SevenNet-0 (machine-learned potential) predicts that ScAlO3 (R3c) ((0001) in-plane biaxial strain of -1.5%) has an energy relative to the unstrained cell of 6.078 meV/atom and a mean in-plane stress, positive in tension of -6.538 GPa.
DFT-LDA gives HfGeO4 (Pmmn) (remark: doubtful: it includes the strain energy of another functional's geometry) a formation energy of -2.77 eV/atom.
PBE+D3 predicts that Ag2SnF6 (P-31m) has a calculated smallest direct gap of 1.375 eV.
GGA-PBE predicts that Zn2NiO3 (P-3m1) has a mean electron effective mass of 0.22 m_e.
GGA-PBE predicts that InGaN2 (Ima2) has a density of 6.363 g/cm³, a mean distance to the nearest neighbour of 2.023 Å, a lattice constant a of 6.795 Å, a lattice constant b of 6.811 Å and a lattice constant c of 9.589 Å.
GGA-PBEsol predicts that perovskite BaSnO3 has a lowest optical phonon at the zone centre (negative if imaginary) of 120.9 cm⁻¹.
SevenNet-l3i5 (machine-learned potential) predicts that ordered HgBeS1.5Se0.5 (P3m1) has a shear modulus (Hill average) of 21.19 GPa, a Young's modulus (Hill average) of 56.83 GPa, an elastic constant C11 of 76.75 GPa, an elastic constant C12 of 42.25 GPa, an elastic constant C13 of 43.42 GPa and an elastic constant C33 of 145.0 GPa.
GGA-PBEsol gives ordered Si0.5Ge0.5 (Pmna) ((001) in-plane biaxial strain of -1%) an energy relative to the unstrained cell of 2.079 meV/atom and a mean in-plane stress, positive in tension of -1.543 GPa.
PET-OMAD-S (machine-learned potential) predicts that TaNbRu2 (P4/mmm) has a shear modulus (Hill average) of 75.80 GPa, a Young's modulus (Hill average) of 205.4 GPa, an elastic constant C11 of 376.3 GPa, an elastic constant C12 of 146.9 GPa, an elastic constant C13 of 189.0 GPa and an elastic constant C33 of 325.1 GPa.
revTPSS predicts that CdSnMgO3 (Pmm2) has a calculated band gap of 0.56 eV.
optB88-vdW predicts that ordered Sn0.125Ge0.875S0.125Se0.875 (Pm) (-0.75% [001] uniaxial strain) has a calculated band gap of 0.80 eV.
GW (G₀W₀@PBE) gives cubic HgF2 a calculated band gap of 2.43 eV.
GGA-PBEsol gives LaY3N4 (Cmmm) a longest distance from N to its first shell of neighbours of 2.535 Å.
r²SCAN predicts that Sr2LaTaAs4 (C2/m) (uniaxially strained by +1% along [010], zero transverse strain) has a density of states within about 0.2 eV of the Fermi level of 0.152 states/eV per atom.
DFT-LDA gives PtNi (R-3m) a density of states within about 0.2 eV of the Fermi level of 1.544 states/eV per atom, a mean Fermi velocity of 3.293 10⁵ m/s, a spin polarisation near the Fermi level of -62.73 % and a largest spin moment on one atom of 0.772 μB. When Ni0.5Pt0.5 (alloy, Fm-3m) is measured, the ordered moment is 0.28 μB (for Ni, magnetic diffuse neutron scattering).
PBE+U gives Na3V2NiO6 (P-1) a volume of 10.8 Å³/atom.